Formula & Symmetry & System & Functional & Remark & E$_{f}$ [eV atom⁻¹] & observed \\
\hline
Ag$_{4}$PdNiSn$_{2}$ & No. 115 & - & PET-OMat-S (machine-learned potential) & doubtful: it relaxed to a cell whose proportions differ from the given one's by over 8% & -0.10 & - \\
MoVSeTe$_{3}$ & No. 156 & - & r2SCAN meta-GGA & doubtful: it includes the strain energy of another functional's geometry & -0.47 & - \\
GdYAs$_{2}$ & No. 166 & - & r2SCAN meta-GGA & doubtful: it includes the strain energy of another functional's geometry & -1.80 & - \\
ordered In$_{0.5}$Ga$_{0.5}$Te & No. 23 & - & r2SCAN meta-GGA & - & -0.31 & - \\
PtIr$_{3}$SiGe$_{3}$ & No. 6 & - & DFT (PBE) & - & -0.45 & - \\
PtCu5 & P4/mmm & - & RPBE & - & -0.05 & - \\
Mg$_{4}$HfSnO$_{8}$ & No. 10 & - & SCAN & doubtful: it includes the strain energy of another functional's geometry & -2.95 & - \\
Ti$_{2}$Nb$_{3}$WN$_{6}$ & No. 156 & - & rev-vdW-DF2 & doubtful: it includes the strain energy of another functional's geometry & -1.25 & - \\
HfMoS$_{4}$ & No. 6 & - & LAK & doubtful: it includes the strain energy of another functional's geometry & -1.11 & - \\
NaBa2Ta3O10 & P4/mmm & - & SevenNet-l3i5+D3(BJ) (machine-learned potential) & - & -2.87 & - \\
WGe$_{2}$SiO$_{8}$ & No. 156 & - & DFT-LDA & doubtful: it includes the strain energy of another functional's geometry & -1.87 & - \\
LiScO$_{2}$ & No. 194 & - & DFT-LDA & - & -3.18 & - \\
ordered MoS$_{0.25}$Se$_{0.75}$Te & No. 156 & - & optB88-vdW & doubtful: it includes the strain energy of another functional's geometry & -0.44 & - \\
ordered PdNiGe$_{0.5}$Si$_{1.5}$ & No. 6 & - & DFT (PBE) & - & -0.45 & - \\
Ca$_{2}$Mg$_{3}$Si & No. 166 & - & DFT (PBE) & - & -0.15 & - \\
Ti$_{2}$AlN MAX phase & - & - & PET-OMat-S (machine-learned potential) & - & -1.20 & - \\
In$_{3}$As$_{2}$Sb & No. 119 & - & PBE+D3(BJ) & - & -0.12 & - \\
Li$_{6}$MgF$_{8}$ & No. 225 & - & DFT (PBE) & - & -3.11 & - \\
12R-PbI$_{2}$ & No. 166 & - & rVV10 & - & -0.99 & PbI2 (P-3m1): formation enthalpy -175.5 kJ/mol (standard enthalpy quoted from a thermochemical table) \\
ordered BaZr$_{0.5}$Ti$_{0.5}$O$_{3}$ & No. 123 & Pmm2 starting configuration & DFT (PBEsol) & doubtful: it includes the strain energy of another functional's geometry & -3.29 & - \\
fluorite-type SnO2 & Fm-3m & - & DFT (PBEsol) & - & -1.53 & SnO2 (rutile, P42/mnm): formation enthalpy -138.8 kcal/mol \\
CdZnSiTe$_{4}$ & No. 39 & - & DFT (PBE) & doubtful: it includes the strain energy of another functional's geometry & -0.26 & - \\
InGaAlP$_{3}$ & No. 156 & - & PET-OMat-S (machine-learned potential) & - & -0.40 & - \\
HfGeO$_{4}$ & No. 113 & - & MACE-MPA-0 (machine-learned potential) & - & -2.67 & - \\